Compound, Space group, Case, Functional, Calculated smallest direct gap [eV], experiment
hexagonal GaB5N6, P-62m, -, rev-vdW-DF2, 3.810, -
cubic OsGe, P2_13, -, HSE06@PBE, 0.839, -
alpha-BeBr2, -, under uniaxial strain of +3% in the [001] direction, HSE06@PBE, 6.538, -
orthorhombic BaCl2, Pnma, "-3.6% biaxial strain parallel to (001), zero out-of-plane strain", HSE06@PBE, 6.045, -
tetragonal HfBa2O4, I4/mmm, -, HSE06@PBE, 5.184, -
trigonal ordered In0.5Al0.5N, P3m1, -, GW (G0W0 from PBE), 1.373, "In0.5Al0.5N (alloy, wurtzite, P63mc): optical gap 2.56 eV (film, sputtered on sapphire, degenerate n-type 10^20-10^21 cm-3, Burstein-Moss shifted)"
tetragonal ScCsRb2F6, I4/m, -, HSE06, 8.332, -
monoclinic AlYN2, Cm, cell parameters taken from InAlN2, PBEsol, 2.297, -
rhombohedral Bi2S3, R-3m, -, GW (G0W0 from PBEsol), 0.878, Bi2S3 (Pnma): smallest direct gap 1.7 eV (electrodeposited film)
cubic SrTiO3, Pm-3m, -3% uniaxial strain along [001], HSE06, 3.614, unstrained SrTiO3 (Pm-3m): smallest direct gap 3.85 eV (spectroscopic ellipsometry at room temperature)
Mg3ZnS4, C2/m, +1.2% biaxial strain in the (010) plane, LAK, 2.752, -
3C-SiC, -, "+3% biaxial strain parallel to (111), zero out-of-plane strain", GW (G0W0 from PBE), 5.297, "unstrained SiC (3C, F-43m): smallest direct gap 5.8 eV (X5v-X1c critical point transition, assigned with band calculation, reflectivity)"
Cd2AsBr, -, two-dimensional crystal, HSE06, 0.628, -
monoclinic ZrO2, -, -1.6% equibiaxial strain in (010), PBE0@PBE, 6.484, "unstrained ZrO2 (monoclinic, P21/c): smallest direct gap 5.3 eV (electron energy loss spectroscopy)"
tetragonal Ga2BiLaO6, P4/mmm, under 3 GPa, mBJ, 3.394, -
orthorhombic Hf2GeTiO8, Pmm2, cell parameters taken from Hf2ZrTiO8, HSE06, 2.486, -
tetragonal Al6P5As, P-4m2, -, LDA, 1.345, -
monoclinic MgSnGe2N4, Cm, -1.2% equibiaxial strain in (001), PBE, 1.231, -
orthorhombic TaPb2ScO6, Pmm2, -, HSEsol, 3.725, -
ordered Hf0.5Zr0.5S2, -, "two-dimensional crystal, both in-plane lattice constants changed by +1%", LDA, 1.129, -
monoclinic ordered Hf0.5Zr0.5O2, P2_1/m, cell parameters taken from HfTiO4, PBE0, 7.165, -
rhombohedral MoSnLi2O6, R3, -, LDA, 2.308, -
TaVO5, P21/m, -, HSE06, 3.195, -
orthorhombic In2Ca2O5, Ima2, -, HSE06@PBE, 2.385, -